First-principles data

| Formula | Symmetry | Case | Functional | Remark | Result | lab value |
|---|---|---|---|---|---|---|
| PbSrTi$_{2}$O$_{6}$ | Amm2, orthorhombic | - | GGA-PBEsol | doubtful: it includes the strain energy of another functional's geometry | formation energy -2.78 eV/atom | - |
| GST-124 | I$\bar{4}$m2, tetragonal | - | DFT-LDA | - | formation energy 0.03 eV/atom | GeSb2Te4 (layered tetradymite-like, R-3m): formation enthalpy -79.14 kJ/mol, or -0.1172 eV/atom (298 K, silver-saturated, extrapolated from 455-505 K, EMF of galvanic cells) |
| Cs$_{3}$Cu$_{8}$Se$_{6}$ | C2/m, monoclinic | under biaxial strain of -0.5% in the (001) plane | GGA-PBEsol | - | volume 21.4 Å³/atom | unstrained Cs3Cu8Se6 (C2/m): volume 22.98 Å³/atom (diffraction) |
| K$_{2}$TaVO$_{6}$ | P4/mmm, tetragonal | under 10 GPa | GGA-PBE | - | lattice constant a 3.892 Å; lattice constant c 7.711 Å; density 5.774 g/cm³; mean distance to the nearest neighbour 2.067 Å; mean distance from the V site to its 6 nearest neighbours 1.917 Å | - |
| antifluorite Li2Se | Fm-3m | - | GW (G0W0 from PBE) | - | computed smallest direct gap 5.010 eV | - |
| BaPbZr$_{2}$O$_{6}$ | Amm2, orthorhombic | under 9 GPa | r²SCAN | - | lattice constant a 8.220 Å; lattice constant b 5.822 Å; lattice constant c 5.861 Å; density 7.377 g/cm³; mean distance to the nearest neighbour 2.147 Å; change in volume -5.186 % | - |
| MgB$_{2}$H$_{8}$ | - | freestanding sheet | DFT-LDA | without LO-TO splitting | highest zone-center phonon frequency 2556 cm-1 | - |
| Li4Na2HgPb | P4/mmm | - | BLYP | - | formation energy -0.32 eV/atom | - |
| beta-LiPb | Pm-3m | - | r2SCAN+D3(BJ) | - | elastic constant C44 18.58 GPa; Poisson's ratio (Hill average) 0.347; longitudinal speed of sound in a polycrystal 2.620 km/s; transverse speed of sound in a polycrystal 1.268 km/s; elastic Debye temperature 152.6 K | - |
| SnMgO$_{2}$ | - | freestanding sheet, +3% uniaxial strain along the shortest lattice vector | HSEsol | doubtful | electron affinity 1.12 eV | - |
| WMoO$_{6}$ | Pmm2, orthorhombic | (010)-plane biaxial strain: +1.5%, cell clamped out of plane | GGA-PBE | doubtful: the gap is so narrow that the bands may be inverted | mean electron effective mass 0.23 m_e | - |
| Sb2GaAs3 | I-4m2 | - | GGA-PBE | - | formation energy 0.13 eV/atom | - |